Simulation summary

C2N2 (Pbca), under 4 GPa by rVV10 (remark: without LO-TO splitting) → highest Γ-point phonon frequency 2332 cm-1 [expt.: C2N2 (Pbca) at ambient pressure: highest zone-centre phonon 2340 cm⁻¹ (20 K, Raman spectroscopy)]
Ba2HFCl2 (P-4m2) by GGA-PBEsol → electron band mass 0.56 m_e
Mg2AuAg (Fm-3m) by GGA-PBEsol → electron-phonon resistivity at 300 K 4.6 μΩ cm
LaZnSi (I-4m2), on the lattice of LaAuSi by r²SCAN → ⟨d_NN⟩ 2.750 Å, average Zn-site bond length (3 nearest neighbors) 2.528 Å
ScNiRh2B2 (Cccm) by optB88-vdW → formation energy per atom -0.58 eV per atom
CaAgZn2 (R-3m) by GGA-PBEsol → calculated energy gap 0.00 eV
RhCoAl2 (Fm-3m) by BEEF-vdW → bulk modulus 181 GPa
In2Ga4AsP3Sb2 (C2) by r²SCAN → volume per atom 25.1 Å^3/atom